DFT results

## tetragonal Ba2InO4 [I4/mmm]
HSE06 results
DOS near E_F (about ±0.2 eV): 0.419 states/eV per atom

## cubic TiCuCoAl [F-43m], in the TiIrCoAl lattice
SCAN results
DOS near E_F (about ±0.2 eV): 0.457 states/eV per atom
average band velocity magnitude at E_F: 3.943 10⁵ m/s
electron spin polarization in an energy window around E_F: -41.19 %
maximum spin magnetic moment on a single atom: 1.507 μ_B

## cubic ScAgCuZn [F-43m]
HSE06 results
DOS near E_F (about ±0.2 eV): 0.504 states/eV per atom
average band velocity magnitude at E_F: 6.267 10⁵ m/s
Hill-averaged shear modulus G_H: 23.71 GPa
E_Hill: 65.51 GPa
elastic stiffness constant C11: 108.6 GPa
elastic stiffness constant C12: 84.27 GPa

## orthorhombic TaPt [Cmcm]
OFR2 results
DOS near E_F (about ±0.2 eV): 0.898 states/eV per atom
average band velocity magnitude at E_F: 3.291 10⁵ m/s

## rhombohedral CrGeS2 [R-3m]
HSE06 results
remark: not the ground state
DOS near E_F (about ±0.2 eV): 0.192 states/eV per atom
electron spin polarization in an energy window around E_F: 24.46 %
maximum spin magnetic moment on a single atom: 2.911 μ_B

## monoclinic SiSe2F5 [C2/m]
LDA results
DOS near E_F (about ±0.2 eV): 0.127 states/eV per atom

## tetragonal MgLaRu2Ge2 [P4mm]
rMS-RPBEl results
DOS near E_F (about ±0.2 eV): 0.401 states/eV per atom

## tetragonal CaIr2SiGe [I4mm], +1% equibiaxial strain in (100)
HSE06 results
DOS near E_F (about ±0.2 eV): 0.209 states/eV per atom
strain energy: 2.842 meV/atom
average in-plane normal stress (+ tensile, − compressive): 2.619 GPa

## monoclinic Hg2GaAl [C2/m], in the Zn2GaAl lattice
r²SCAN+SOC results
DOS near E_F (about ±0.2 eV): 0.283 states/eV per atom
average band velocity magnitude at E_F: 13.02 10⁵ m/s

## L12 TaIr3, 2 GPa
rMS-RPBEl results
DOS near E_F (about ±0.2 eV): 0.337 states/eV per atom
average band velocity magnitude at E_F: 6.377 10⁵ m/s

## tetragonal iron hemiboride, 4 GPa
r2SCAN results
DOS near E_F (about ±0.2 eV): 0.471 states/eV per atom
electron spin polarization in an energy window around E_F: -49.08 %
maximum spin magnetic moment on a single atom: 2.465 μ_B
measured: Fe2B (tetragonal CuAl2-type, I4/mcm) at ambient pressure: ordered moment 1.9 μB (for Fe)

## TiTaNi [Fmmm]
PBEsol results
DOS near E_F (about ±0.2 eV): 1.046 states/eV per atom
Hill-averaged shear modulus G_H: 54.99 GPa
E_Hill: 150.6 GPa
directionally averaged bare plasma frequency: 3.436 eV
ρ_0λ averaged over transport directions: 11.55 10⁻¹⁶ Ω m²
Hill-averaged Poisson ratio: 0.369

## tetragonal HfZrAg [I4mm]
r²SCAN+SOC results
DOS near E_F (about ±0.2 eV): 0.432 states/eV per atom
average band velocity magnitude at E_F: 4.511 10⁵ m/s

## GeSbTe3 [R3m], -1.6% uniaxial strain along [1-100]
optB88-vdW results
DOS near E_F (about ±0.2 eV): 0.567 states/eV per atom
strain energy: 0.911 meV/atom
stress along the uniaxial loading direction (positive for tension): -0.574 GPa

## monoclinic ZnCu2SnTe3Se [Cm]
PBEsol results
DOS near E_F (about ±0.2 eV): 0.091 states/eV per atom

## tetragonal TaVWRu [P4mm], uniaxial strain ε = -4.5% along [110]
HSE06 results
DOS near E_F (about ±0.2 eV): 0.282 states/eV per atom
average band velocity magnitude at E_F: 4.379 10⁵ m/s
strain energy: 29.60 meV/atom
stress along the uniaxial loading direction (positive for tension): -13.02 GPa

## tetragonal V3Cu2 [I4/mmm], 9 GPa
AM05 results
DOS near E_F (about ±0.2 eV): 0.699 states/eV per atom

## tetragonal TiZr2 [I4/mmm]
vdW-DF2 results
DOS near E_F (about ±0.2 eV): 1.619 states/eV per atom
average band velocity magnitude at E_F: 2.555 10⁵ m/s

## Sr3Al2SnGe [Imm2]
PBEsol results
DOS near E_F (about ±0.2 eV): 0.312 states/eV per atom
Hill-averaged shear modulus G_H: 28.88 GPa
E_Hill: 70.22 GPa
Hill-averaged Poisson ratio: 0.216
longitudinal sound speed in the polycrystalline material: 4.391 km s⁻¹
shear sound speed (polycrystalline): 2.644 km s⁻¹

## RhAg2Ga [P4/mmm]
SCAN results
DOS near E_F (about ±0.2 eV): 0.220 states/eV per atom
average band velocity magnitude at E_F: 6.660 10⁵ m/s

## tetragonal SrIrFeB2 [I-4m2]
HSE06 results
DOS near E_F (about ±0.2 eV): 0.420 states/eV per atom
electron spin polarization in an energy window around E_F: -8.05 %
maximum spin magnetic moment on a single atom: 2.457 μ_B

## MoSi2-type Ti2Pd [I4/mmm], -1.5% equibiaxial strain in (110)
WC results
DOS near E_F (about ±0.2 eV): 0.619 states/eV per atom
average band velocity magnitude at E_F: 4.184 10⁵ m/s

## monoclinic In3AlN3As [Cm], in the Ga3AlN3As lattice
N12 results
DOS near E_F (about ±0.2 eV): 0.119 states/eV per atom

## tetragonal PdNiGa [P4/nmm]
PBEsol results
DOS near E_F (about ±0.2 eV): 0.553 states/eV per atom
Hill-averaged shear modulus G_H: 34.86 GPa
E_Hill: 98.17 GPa
elastic stiffness constant C11: 192.9 GPa
elastic stiffness constant C12: 180.4 GPa
elastic stiffness constant C13: 149.5 GPa